First-principles data

With PET-OMAD-S (machine-learned potential), we obtain for La3Pd4Si4 (Immm) a mean atomic volume of 19.7 Å^3/atom.

Calculations on C2H9N4O4As (Cc) (at a pressure of 1 GPa) with rVV10 yield a mean atomic volume of 8.8 Å^3/atom.

Calculations on MnO6PdPt (P-31c) (ISPIN = 1) with rev-vdW-DF2 yield a mean atomic volume of 11.2 Å^3/atom.

With r²SCAN, we obtain for Gd2GeNi8Pb (Immm) a mean atomic volume of 14.8 Å^3/atom.

Calculations on AuCuLi8 (I41/a) (under biaxial strain of +0.5% in the (001) plane) with r2SCAN+SOC yield a mean atomic volume of 15.9 Å^3/atom.

Calculations on As4BiGaIn4 (R3m) with SevenNet-0 (machine-learned potential) yield a mean atomic volume of 30.4 Å^3/atom.

Calculations on CoMoNb (Cm) (at a pressure of 7.5 GPa) with GGA-PBEsol yield a mean atomic volume of 13.9 Å^3/atom.

With r2SCAN+D4+SOC, we obtain for ordered ZnSe0.125Te0.875 (Pmm2) a mean atomic volume of 27.5 Å^3/atom.

Calculations on Al4As7GaIn3Sb (Pm) with r²SCAN yield a mean atomic volume of 25.6 Å^3/atom.

With MACE-MPA-0 (machine-learned potential), we obtain for AuBa2N (Cmcm) a mean atomic volume of 28.6 Å^3/atom.

Calculations on Pb3SSe3Zn (Cm) with r²SCAN yield a mean atomic volume of 28.5 Å^3/atom.

Calculations on CaSe3Ti (Pm-3m) with GGA-PBEsol yield a mean atomic volume of 23.9 Å^3/atom.

With r²SCAN, we obtain for CKN5O2 (Cc) (under biaxial strain of -1% in the (001) plane) a mean atomic volume of 13.7 Å^3/atom.

With vdW-DF3-opt1, we obtain for C34H42N6NiS4 (P-1) (at a pressure of 2 GPa) (remark: doubtful: the cell isn't fully relaxed) a mean atomic volume of 8.6 Å^3/atom. Experimentally, C34H42N6NiS4 (P-1) at ambient pressure has a volume of 10.96 Å³/atom (296 K, diffraction).

Calculations on Ge4HfPt4Zr2 (Immm) with GGA-PBEsol yield a mean atomic volume of 16.9 Å^3/atom.

Calculations on Ag4Cu5Ti (P3m1) with r²SCAN yield a mean atomic volume of 14.5 Å^3/atom.

With HSE, we obtain for copper aluminum ditelluride (Pmm2) a mean atomic volume of 27.6 Å^3/atom.

With PET-MAD-S 1.6 (machine-learned potential), we obtain for Mn5Si3 (P63/mcm) (+1% biaxial strain in the (0001) plane) a mean atomic volume of 11.0 Å^3/atom. In experiments on unstrained Mn5Si3 (P63/mcm), the volume is 12.44 Å³/atom (diffraction).

Calculations on C10H10F6BrN2P (C2/m) with r2SCAN+D3(BJ) yield a mean atomic volume of 11.5 Å^3/atom.

Calculations on Ga2S3 (Cm) (+0.8% uniaxial strain along [001]) with r²SCAN yield a mean atomic volume of 24.2 Å^3/atom. Experimentally, unstrained Ga2S3 (Cc) has a volume of 21.34 Å³/atom (294 K, diffraction).

With PET-OMat-S (machine-learned potential), we obtain for cesium hexafluoroscandate (Fm-3m) a mean atomic volume of 23.3 Å^3/atom.

Calculations on Al2N5Sc2Y (C2/m) with r²SCAN yield a mean atomic volume of 10.9 Å^3/atom.

With HSE, we obtain for CsI6MnSc (P312) a mean atomic volume of 47.9 Å^3/atom.

With r²SCAN, we obtain for MgHg5SeTe5 (P3m1) (-1.5% uniaxial strain along [1-100]) a mean atomic volume of 33.9 Å^3/atom.

With r²SCAN, we obtain for magnesium oxide (Pm-3m) (at a pressure of 8 GPa) a mean atomic volume of 8.6 Å^3/atom. In the lab, MgO (Fm-3m) at ambient pressure shows a volume of 9.34 Å³/atom (diffraction).

Calculations on AlBa2Zn (Imm2) (under biaxial strain of -1.5% in the (100) plane) with MACE-MPA-0 (machine-learned potential) yield a mean atomic volume of 32.5 Å^3/atom.

Calculations on CuNi3V4 (Fmm2) (under biaxial strain of +0.75% in the (001) plane) with GGA-PBEsol yield a mean atomic volume of 11.7 Å^3/atom.

With r2SCAN+D3(BJ), we obtain for HfS4Sn (C2/m) (under biaxial strain of -1.5% in the (100) plane) a mean atomic volume of 22.3 Å^3/atom.

With PET-OMat-S (machine-learned potential), we obtain for RuInO4 (P21/c) (-1.5% biaxial strain in the (001) plane) a mean atomic volume of 11.9 Å^3/atom.

Calculations on MoS3Sr (Pm-3m) (at a pressure of 6 GPa) with WC yield a mean atomic volume of 19.9 Å^3/atom.

Calculations on orthorhombic cadmium stannate with r²SCAN yield a mean atomic volume of 12.8 Å^3/atom. In the lab, it shows a volume of 12.51 Å³/atom (diffraction).

Calculations on carbon tetrabromide (C2/c) with PET-OMat-S+D3(BJ) (machine-learned potential) yield a mean atomic volume of 30.0 Å^3/atom.